Calculated properties

When LuO9Ta3 [P21/m, No. 11] is calculated with Boltzmann equation in r2SCAN, the wave-like tunneling fraction of the lattice thermal conductivity at 300 K from the Boltzmann transport equation with r2SCAN is 10.39 %, the κ_L,max/κ_L,min at 300 K (r2SCAN, BTE) is 1.67, the lowest directional κ_L at 300 K (r2SCAN) is 4.64 W/(m K), the r2SCAN BTE mode-averaged phonon linewidth normalized by frequency at 300 K is 2.22 % and the orientation-averaged phonon thermal conductivity at 300 K from r²SCAN Boltzmann transport calculations is 5.74 W/(m K). When NdAl3(BO3)4 [R32] is calculated with Boltzmann equation in r2SCAN, the wave-like tunneling fraction of the lattice thermal conductivity at 300 K from the Boltzmann transport equation with r2SCAN is 5.81 %, the κ_L,max/κ_L,min at 300 K (r2SCAN, BTE) is 1.08, the smallest principal value of the lattice thermal conductivity tensor at 300 K from the Boltzmann transport equation with r²SCAN is 9.33 W/(m K), the r2SCAN BTE mode-averaged phonon linewidth normalized by frequency at 300 K is 1.05 % and the directionally averaged lattice contribution to the thermal conductivity at 300 K (DFT, r2SCAN) is 9.86 W/(m K). When Au2O4Sr [I41/a, No. 88] is calculated with Boltzmann equation in r2SCAN, the wave-like tunneling fraction of the lattice thermal conductivity at 300 K from the Boltzmann transport equation with r2SCAN is 1.43 %, the κ_L,max/κ_L,min at 300 K (r2SCAN, BTE) is 1.23, the smallest principal value of the lattice thermal conductivity tensor at 300 K from the Boltzmann transport equation with r²SCAN is 13.68 W/(m K), the r2SCAN BTE mode-averaged phonon linewidth normalized by frequency at 300 K is 0.93 % and the directionally averaged lattice contribution to the thermal conductivity at 300 K (DFT, r2SCAN) is 14.73 W/(m K). We ran Boltzmann equation in r2SCAN+rVV10 on AlCd2CuTe4 [I-42m, No. 121] and found that its wave-like tunneling fraction of the lattice thermal conductivity at 300 K from the Boltzmann transport equation with r2SCAN is 2.15 %, its κ_L,max/κ_L,min at 300 K (r2SCAN, BTE) is 1.26, its smallest principal value of the lattice thermal conductivity tensor at 300 K from the Boltzmann transport equation with r²SCAN is 3.62 W/(m K), its r2SCAN BTE mode-averaged phonon linewidth normalized by frequency at 300 K is 1.72 % and its orientation-averaged phonon thermal conductivity at 300 K from r²SCAN Boltzmann transport calculations is 4.24 W/(m K). When Gd6O12W [R-3, No. 148] is calculated with Boltzmann equation in r2SCAN, the wave-like tunneling fraction of the lattice thermal conductivity at 300 K from the Boltzmann transport equation with r2SCAN is 11.00 % and the r2SCAN BTE mode-averaged phonon linewidth normalized by frequency at 300 K is 2.60 %. We ran Boltzmann equation in r2SCAN+rVV10 on zinc-blende MgSe [F-43m] and found that its wave-like tunneling fraction of the lattice thermal conductivity at 300 K from the Boltzmann transport equation with r2SCAN is 1.00 %, its κ_L,max/κ_L,min at 300 K (r2SCAN, BTE) is 1.00, its smallest principal value of the lattice thermal conductivity tensor at 300 K from the Boltzmann transport equation with r²SCAN is 25.40 W/(m K), its r2SCAN BTE mode-averaged phonon linewidth normalized by frequency at 300 K is 0.70 % and its average κ_lat (r2SCAN+vdW, 300 K) is 25.4 W/(m K). We ran Boltzmann equation in r2SCAN+rVV10 on tellurobismuthite (bismuth telluride) and found that its wave-like tunneling fraction of the lattice thermal conductivity at 300 K from the Boltzmann transport equation with r2SCAN is 5.00 %, its κ_L,max/κ_L,min at 300 K (r2SCAN, BTE) is 2.99, its smallest principal value of the lattice thermal conductivity tensor at 300 K from the Boltzmann transport equation with r²SCAN is 0.74 W/(m K), its r2SCAN BTE mode-averaged phonon linewidth normalized by frequency at 300 K is 2.10 % and its orientation-averaged phonon thermal conductivity at 300 K from r²SCAN Boltzmann transport calculations is 1.72 W/(m K). As measured, it has a thermal conductivity of 1.5 W/(m K). When Al4P6S18 [C2, No. 5] is calculated with Boltzmann equation in r2SCAN+rVV10, the wave-like tunneling fraction of the lattice thermal conductivity at 300 K from the Boltzmann transport equation with r2SCAN is 4.37 %, the κ_L,max/κ_L,min at 300 K (r2SCAN, BTE) is 4.02, the smallest principal value of the lattice thermal conductivity tensor at 300 K from the Boltzmann transport equation with r²SCAN is 1.97 W/(m K), the r2SCAN BTE mode-averaged phonon linewidth normalized by frequency at 300 K is 1.36 % and the average κ_lat (r2SCAN+vdW, 300 K) is 5.93 W/(m K). We ran Boltzmann equation in r2SCAN on LaRbSe4 [P4/nbm, No. 125] and found that its wave-like tunneling fraction of the lattice thermal conductivity at 300 K from the Boltzmann transport equation with r2SCAN is 8.39 %, its κ_L,max/κ_L,min at 300 K (r2SCAN, BTE) is 2.52, its smallest principal value of the lattice thermal conductivity tensor at 300 K from the Boltzmann transport equation with r²SCAN is 0.66 W/(m K), its r2SCAN BTE mode-averaged phonon linewidth normalized by frequency at 300 K is 2.79 % and its orientation-averaged phonon thermal conductivity at 300 K from r²SCAN Boltzmann transport calculations is 1.33 W/(m K). We ran Boltzmann equation in r2SCAN+rVV10 on CaCd2Se4Zn [I-4, No. 82] and found that its wave-like tunneling fraction of the lattice thermal conductivity at 300 K from the Boltzmann transport equation with r2SCAN is 6.00 %, its κ_L,max/κ_L,min at 300 K (r2SCAN, BTE) is 1.29, its smallest principal value of the lattice thermal conductivity tensor at 300 K from the Boltzmann transport equation with r²SCAN is 1.63 W/(m K), its r2SCAN BTE mode-averaged phonon linewidth normalized by frequency at 300 K is 2.40 % and its average κ_lat (r2SCAN+vdW, 300 K) is 1.95 W/(m K). When MgS3Zn2 [Cmc21, No. 36] is calculated with Boltzmann equation in r2SCAN, the wave-like tunneling fraction of the lattice thermal conductivity at 300 K from the Boltzmann transport equation with r2SCAN is 0.90 %, the κ_L,max/κ_L,min at 300 K (r2SCAN, BTE) is 1.16, the smallest principal value of the lattice thermal conductivity tensor at 300 K from the Boltzmann transport equation with r²SCAN is 14.48 W/(m K), the r2SCAN BTE mode-averaged phonon linewidth normalized by frequency at 300 K is 1.33 % and the orientation-averaged phonon thermal conductivity at 300 K from r²SCAN Boltzmann transport calculations is 15.59 W/(m K). We ran Boltzmann equation in r2SCAN on chalcopyrite magnesium silicon phosphide and found that its wave-like tunneling fraction of the lattice thermal conductivity at 300 K from the Boltzmann transport equation with r2SCAN is 1.00 %, its κ_L,max/κ_L,min at 300 K (r2SCAN, BTE) is 1.02, its smallest principal value of the lattice thermal conductivity tensor at 300 K from the Boltzmann transport equation with r²SCAN is 26.11 W/(m K), its r2SCAN BTE mode-averaged phonon linewidth normalized by frequency at 300 K is 0.60 % and its orientation-averaged phonon thermal conductivity at 300 K from r²SCAN Boltzmann transport calculations is 26.50 W/(m K). When AuInS2 [P63/mmc, No. 194] is calculated with Boltzmann equation in r2SCAN, the wave-like tunneling fraction of the lattice thermal conductivity at 300 K from the Boltzmann transport equation with r2SCAN is 1.40 %, the κ_L,max/κ_L,min at 300 K (r2SCAN, BTE) is 2.34, the smallest principal value of the lattice thermal conductivity tensor at 300 K from the Boltzmann transport equation with r²SCAN is 5.58 W/(m K), the r2SCAN BTE mode-averaged phonon linewidth normalized by frequency at 300 K is 1.72 % and the directionally averaged lattice contribution to the thermal conductivity at 300 K (DFT, r2SCAN) is 8.08 W/(m K). When CuGaS5Zn3 [P1, No. 1] is calculated with Boltzmann equation in r2SCAN, the wave-like tunneling fraction of the lattice thermal conductivity at 300 K from the Boltzmann transport equation with r2SCAN is 1.70 %, the κ_L,max/κ_L,min at 300 K (r2SCAN, BTE) is 1.13, the smallest principal value of the lattice thermal conductivity tensor at 300 K from the Boltzmann transport equation with r²SCAN is 14.76 W/(m K), the r2SCAN BTE mode-averaged phonon linewidth normalized by frequency at 300 K is 2.26 % and the directionally averaged lattice contribution to the thermal conductivity at 300 K (DFT, r2SCAN) is 15.6 W/(m K). We ran Boltzmann equation in r2SCAN+rVV10 on CaZn2P2 [P-3m1] and found that its wave-like tunneling fraction of the lattice thermal conductivity at 300 K from the Boltzmann transport equation with r2SCAN is 1.66 %, its κ_L,max/κ_L,min at 300 K (r2SCAN, BTE) is 1.51, its smallest principal value of the lattice thermal conductivity tensor at 300 K from the Boltzmann transport equation with r²SCAN is 5.30 W/(m K), its r2SCAN BTE mode-averaged phonon linewidth normalized by frequency at 300 K is 2.19 % and its orientation-averaged phonon thermal conductivity at 300 K from r²SCAN Boltzmann transport calculations is 7.09 W/(m K). Measurements on CaZn2P2 (P-3m1) find a thermal conductivity of 3.3 W/(m K) (295 K, experimental lattice thermal conductivity). When Cu2MgSnSe4 [I-4] is calculated with Boltzmann equation in r2SCAN, the wave-like tunneling fraction of the lattice thermal conductivity at 300 K from the Boltzmann transport equation with r2SCAN is 2.05 %, the κ_ph anisotropy (most conductive over least conductive direction) at T = 300 K in r2SCAN is 1.05, the lowest directional κ_L at 300 K (r2SCAN) is 4.47 W/(m K), the mean fractional phonon linewidth ⟨Γ/ω⟩ at T = 300 K from r²SCAN is 2.3 % and the orientation-averaged phonon thermal conductivity at 300 K from r²SCAN Boltzmann transport calculations is 4.55 W/(m K). When S2Sc2Te [Immm, No. 71] is calculated with Boltzmann equation in r2SCAN+rVV10, the wave-like tunneling fraction of the lattice thermal conductivity at 300 K from the Boltzmann transport equation with r2SCAN is 2.34 %, the κ_lat anisotropy (most conductive over least conductive direction) at T = 300 K in r2SCAN with a dispersion correction is 1.72, the minimum over directions of the lattice thermal conductivity (LTC) at 300 K using r²SCAN with a dispersion correction is 4.66 W/(m K), the r2SCAN+vdW average phonon linewidth-to-frequency ratio at 300 K is 3.3 % and the orientation-averaged phonon thermal conductivity at 300 K from r²SCAN Boltzmann transport calculations is 6.68 W/(m K). When Bi10Te3 [R-3m, No. 166] is calculated with Boltzmann equation in r2SCAN+rVV10, the wave-like tunneling fraction of the lattice thermal conductivity at 300 K from the Boltzmann transport equation with r2SCAN is 9.00 % and the r2SCAN BTE mode-averaged phonon linewidth normalized by frequency at 300 K is 1.40 %. When Mg5SSe4 [Immm, No. 71] is calculated with Boltzmann equation in r2SCAN, the wave-like tunneling fraction of the lattice thermal conductivity at 300 K from the Boltzmann transport equation with r2SCAN is 6.35 %, the κ_L,max/κ_L,min at 300 K (r2SCAN, BTE) is 1.23, the smallest principal value of the lattice thermal conductivity tensor at 300 K from the Boltzmann transport equation with r²SCAN is 5.13 W/(m K), the r2SCAN BTE mode-averaged phonon linewidth normalized by frequency at 300 K is 3.23 % and the orientation-averaged phonon thermal conductivity at 300 K from r²SCAN Boltzmann transport calculations is 5.69 W/(m K). We ran Boltzmann equation in r2SCAN+rVV10 on copper antimony disulfide (CuSbS2) [Pnma, No. 62] and found that its wave-like tunneling fraction of the lattice thermal conductivity at 300 K from the Boltzmann transport equation with r2SCAN is 4.00 %, its κ_L,max/κ_L,min at 300 K (r2SCAN, BTE) is 2.37, its minimum over directions of the lattice thermal conductivity (LTC) at 300 K using r²SCAN with a dispersion correction is 2.03 W/(m K), its r2SCAN+vdW average phonon linewidth-to-frequency ratio at 300 K is 3.5 % and its orientation-averaged phonon thermal conductivity at 300 K from r²SCAN Boltzmann transport calculations is 3.48 W/(m K). Measurements on it find a thermal conductivity of 1.5 W/(m K) (300 K). When Mg2N3Ta [Cmc21, No. 36] is calculated with Boltzmann equation in r2SCAN, the wave-like tunneling fraction of the lattice thermal conductivity at 300 K from the Boltzmann transport equation with r2SCAN is 0.45 %, the κ_L,max/κ_L,min at 300 K (r2SCAN, BTE) is 1.20, the smallest principal value of the lattice thermal conductivity tensor at 300 K from the Boltzmann transport equation with r²SCAN is 31.37 W/(m K), the r2SCAN BTE mode-averaged phonon linewidth normalized by frequency at 300 K is 0.59 % and the directionally averaged lattice contribution to the thermal conductivity at 300 K (DFT, r2SCAN) is 33.75 W/(m K). When In2MgS2Se2 [R-3m, No. 166] is calculated with Boltzmann equation in r2SCAN+rVV10, the wave-like tunneling fraction of the lattice thermal conductivity at 300 K from the Boltzmann transport equation with r2SCAN is 1.59 %, the κ_L,max/κ_L,min at 300 K (r2SCAN, BTE) is 6.84, the smallest principal value of the lattice thermal conductivity tensor at 300 K from the Boltzmann transport equation with r²SCAN is 1.63 W/(m K), the r2SCAN BTE mode-averaged phonon linewidth normalized by frequency at 300 K is 1.74 %, the orientation-averaged phonon thermal conductivity at 300 K from r²SCAN Boltzmann transport calculations is 7.95 W/(m K) and the average lattice thermal conductivity at 300 K for a grain size of 50 nm (r2SCAN+rVV10) is 3.8 W/(m K). When perovskite calcium zirconium sulfide is calculated with Boltzmann equation in r2SCAN+rVV10, the wave-like tunneling fraction of the lattice thermal conductivity at 300 K from the Boltzmann transport equation with r2SCAN is 16.34 %, the κ_L,max/κ_L,min at 300 K (r2SCAN, BTE) is 1.11, the smallest principal value of the lattice thermal conductivity tensor at 300 K from the Boltzmann transport equation with r²SCAN is 2.17 W/(m K), the r2SCAN BTE mode-averaged phonon linewidth normalized by frequency at 300 K is 2.93 % and the average κ_lat (r2SCAN+vdW, 300 K) is 2.3 W/(m K). We ran Boltzmann equation in r2SCAN+rVV10 on HgMg2Se4Zn [I-42m, No. 121] and found that its wave-like tunneling fraction of the lattice thermal conductivity at 300 K from the Boltzmann transport equation with r2SCAN is 4.00 %, its κ_L,max/κ_L,min at 300 K (r2SCAN, BTE) is 1.22, its smallest principal value of the lattice thermal conductivity tensor at 300 K from the Boltzmann transport equation with r²SCAN is 2.04 W/(m K), its r2SCAN BTE mode-averaged phonon linewidth normalized by frequency at 300 K is 2.10 % and its average κ_lat (r2SCAN+vdW, 300 K) is 2.34 W/(m K). When AuIrSe4 [P2/m, No. 10] is calculated with Boltzmann equation in r2SCAN, the wave-like tunneling fraction of the lattice thermal conductivity at 300 K from the Boltzmann transport equation with r2SCAN is 0.23 %, the κ_L,max/κ_L,min at 300 K (r2SCAN, BTE) is 4.58, the smallest principal value of the lattice thermal conductivity tensor at 300 K from the Boltzmann transport equation with r²SCAN is 7.49 W/(m K), the r2SCAN BTE mode-averaged phonon linewidth normalized by frequency at 300 K is 0.36 % and the directionally averaged lattice contribution to the thermal conductivity at 300 K (DFT, r2SCAN) is 17.45 W/(m K). When BeGeN2 [Pna21, No. 33] is calculated with Boltzmann equation in r2SCAN, the wave-like tunneling fraction of the lattice thermal conductivity at 300 K from the Boltzmann transport equation with r2SCAN is 0.22 %, the κ_L,max/κ_L,min at 300 K (r2SCAN, BTE) is 1.06, the lowest directional κ_L at 300 K (r2SCAN) is 65.2 W/(m K), the r2SCAN BTE mode-averaged phonon linewidth normalized by frequency at 300 K is 0.24 % and the orientation-averaged phonon thermal conductivity at 300 K from r²SCAN Boltzmann transport calculations is 67.24 W/(m K). We ran Boltzmann equation in r2SCAN on Be5Se2Te3 [I-4m2, No. 119] and found that its wave-like tunneling fraction of the lattice thermal conductivity at 300 K from the Boltzmann transport equation with r2SCAN is 0.26 %, its κ_L,max/κ_L,min at 300 K (r2SCAN, BTE) is 1.87, its smallest principal value of the lattice thermal conductivity tensor at 300 K from the Boltzmann transport equation with r²SCAN is 22.34 W/(m K), its r2SCAN BTE mode-averaged phonon linewidth normalized by frequency at 300 K is 0.35 % and its directionally averaged lattice contribution to the thermal conductivity at 300 K (DFT, r2SCAN) is 35.2 W/(m K). We ran Boltzmann equation in r2SCAN+rVV10 on GaLa3Te6 [Cmc21, No. 36] and found that its wave-like tunneling fraction of the lattice thermal conductivity at 300 K from the Boltzmann transport equation with r2SCAN is 7.65 %, its κ_L,max/κ_L,min at 300 K (r2SCAN, BTE) is 1.21, its smallest principal value of the lattice thermal conductivity tensor at 300 K from the Boltzmann transport equation with r²SCAN is 1.34 W/(m K), its r2SCAN BTE mode-averaged phonon linewidth normalized by frequency at 300 K is 1.37 % and its orientation-averaged phonon thermal conductivity at 300 K from r²SCAN Boltzmann transport calculations is 1.47 W/(m K). We ran Boltzmann equation in r2SCAN on PtSnO4 [I41md] and found that its wave-like tunneling fraction of the lattice thermal conductivity at 300 K from the Boltzmann transport equation with r2SCAN is 2.37 %, its κ_ph anisotropy (most conductive over least conductive direction) at T = 300 K in r2SCAN is 1.48, its lowest directional κ_L at 300 K (r2SCAN) is 16.86 W/(m K), its mean fractional phonon linewidth ⟨Γ/ω⟩ at T = 300 K from r²SCAN is 0.8 % and its orientation-averaged phonon thermal conductivity at 300 K from r²SCAN Boltzmann transport calculations is 19.54 W/(m K). We ran Boltzmann equation in r2SCAN on scandium chromite (ScCrO3) [Pnma, No. 62] and found that its wave-like tunneling fraction of the lattice thermal conductivity at 300 K from the Boltzmann transport equation with r2SCAN is 10.58 % and its r2SCAN BTE mode-averaged phonon linewidth normalized by frequency at 300 K is 2.13 %. When 2H-tungsten ditelluride [P63/mmc, No. 194] is calculated with Boltzmann equation in r2SCAN+D4, the wave-like tunneling fraction of the lattice thermal conductivity at 300 K from the Boltzmann transport equation with r2SCAN is 0.00 %, the orientation-averaged phonon thermal conductivity at 300 K from r²SCAN Boltzmann transport calculations is 16.45 W/(m K), the r2SCAN+vdW average phonon linewidth-to-frequency ratio at 300 K is 0.4 %, the minimum over directions of the lattice thermal conductivity (LTC) at 300 K using r²SCAN with a dispersion correction is 1.50 W/(m K) and the κ_L,max/κ_L,min at 300 K (r2SCAN, BTE) is 15.94. We ran Boltzmann equation in r2SCAN+rVV10 on AlCdSbTe [R3m, No. 160] and found that its wave-like tunneling fraction of the lattice thermal conductivity at 300 K from the Boltzmann transport equation with r2SCAN is 0.47 %, its κ_lat anisotropy (most conductive over least conductive direction) at T = 300 K in r2SCAN with a dispersion correction is 1.39, its minimum over directions of the lattice thermal conductivity (LTC) at 300 K using r²SCAN with a dispersion correction is 6.56 W/(m K), its r2SCAN+vdW average phonon linewidth-to-frequency ratio at 300 K is 1.0 % and its orientation-averaged phonon thermal conductivity at 300 K from r²SCAN Boltzmann transport calculations is 8.26 W/(m K).